{"formula": "Cd3 Mg3 S2 Se4", "sg": "P3m1", "xc": "r2SCAN meta-GGA", "min. optical phonon freq. at Γ (imag. as negative) [cm⁻¹]": 25.16, "average lattice thermal conductivity at 300 K [W m⁻¹ K⁻¹]": 7.436, "basal-plane (⊥ c) lattice thermal conductivity at T = 300 K [W m⁻¹ K⁻¹]": 8.847, "κl,avg (300 K, no isotope scattering) [W m⁻¹ K⁻¹]": 7.718}
{"formula": "PoO2", "sg": "Fm-3m", "case": "+2% biaxial strain in the (001) plane", "xc": "mBJ", "calculated bandgap [eV]": 2.4}
{"formula": "P1 Pd1 Y1", "sg": "P63/mmc", "case": "(0001) plane strained biaxially by +3%, remaining dimensions unchanged", "xc": "DFT-LDA", "remark": "doubtful: the average over energy may be far from the value at the Fermi level itself, and can even change the other way", "DOS near EF (about ±0.2 eV) [states/eV per atom]": 0.362}
{"formula": "copper indium telluride", "sg": "I-42d", "case": "-2% strain applied along the [100] axis", "xc": "PET-OMAD-S (machine-learned potential)", "min. optical phonon freq. at Γ (imag. as negative) [cm⁻¹]": 45.64}
{"formula": "Ca2Pd3Si", "sg": "R-3m", "case": "-1% biaxial strain in the (11-20) plane", "xc": "r2SCAN meta-GGA", "calculated bandgap [eV]": 0.0}
{"formula": "Al3 As1 P2", "sg": "I-4m2", "case": "biaxially strained by +1% in the (001) plane", "xc": "r2SCAN meta-GGA", "energy relative to the unstrained structure [meV per atom]": 1.729, "direction-averaged in-plane stress σip (positive for tension) [GPa]": 1.295}
{"formula": "Al4 As1 P2 Sb1", "sg": "R3m", "case": "pressure: 8 GPa", "xc": "r2SCAN meta-GGA", "min. optical phonon freq. at Γ (imag. as negative) [cm⁻¹]": 45.92, "average lattice thermal conductivity at 300 K [W m⁻¹ K⁻¹]": 24.25, "basal-plane (⊥ c) lattice thermal conductivity at T = 300 K [W m⁻¹ K⁻¹]": 30.87, "κl,avg (300 K, no isotope scattering) [W m⁻¹ K⁻¹]": 24.43}
{"formula": "Pt3 Rh1", "sg": "P4/mmm", "observed": "Pt3 Rh1 (alloy, Fm-3m): Young's modulus = 201.3 GPa (compiled from Darling)", "xc": "DFT (PBEsol)", "mean magnitude of the group velocity on the Fermi surface [10⁵ m/s]": 3.257, "Hill shear modulus [GPa]": 90.68, "E_Hill [GPa]": 246.5, "C11 [GPa]": 419.6, "C12 [GPa]": 212.7, "C13 [GPa]": 244.3}
{"formula": "Br4 Cs2 In1 Na1", "sg": "P2/m", "xc": "r2SCAN meta-GGA", "electron band mass [m_0]": 0.63}
{"formula": "Ge1 Ni2 Ru2 Si1", "sg": "P4mm", "xc": "PBEsol+SOC", "total magnetic moment per atom [μB per atom]": 0.2}
{"formula": "LiSc2TaO6", "sg": "R3", "case": "+1.5% biaxial strain in the (0001) plane", "xc": "GW (G₀W₀@PBEsol)", "calculated bandgap [eV]": 6.2}
{"formula": "Gd1 O12 Sc5 Te1", "sg": "P1", "xc": "r2SCAN meta-GGA", "remark": "doubtful", "hole effective mass (harmonic mean over directions) [m_0]": 3.688}
{"formula": "Bi2S2Te", "sg": "C2/m", "case": "+1.5% uniaxial strain along [100]", "xc": "PBE0", "calculated bandgap [eV]": 2.2}
{"formula": "Al1 In4 N4 P1", "sg": "Imm2", "xc": "PET-MAD-S 1.6 (machine-learned potential)", "ΔHf [eV atom⁻¹]": -0.3}
{"formula": "Hg4S3Se", "sg": "I4/mmm", "case": "on the lattice of Cd4S3Se", "xc": "PET-MAD-S 1.6 (machine-learned potential)", "min. optical phonon freq. at Γ (imag. as negative) [cm⁻¹]": 43.11}
{"formula": "Be1 S2 Zn1", "sg": "P3m1", "case": "under uniaxial strain of -3% in the [1-100] direction, other dimensions fixed", "xc": "r2SCAN meta-GGA", "mean nearest-neighbour distance [angstrom]": 2.146, "smallest first-neighbour distance of sulfur [angstrom]": 2.088, "maximum first-shell S–neighbour separation r_max [angstrom]": 2.298}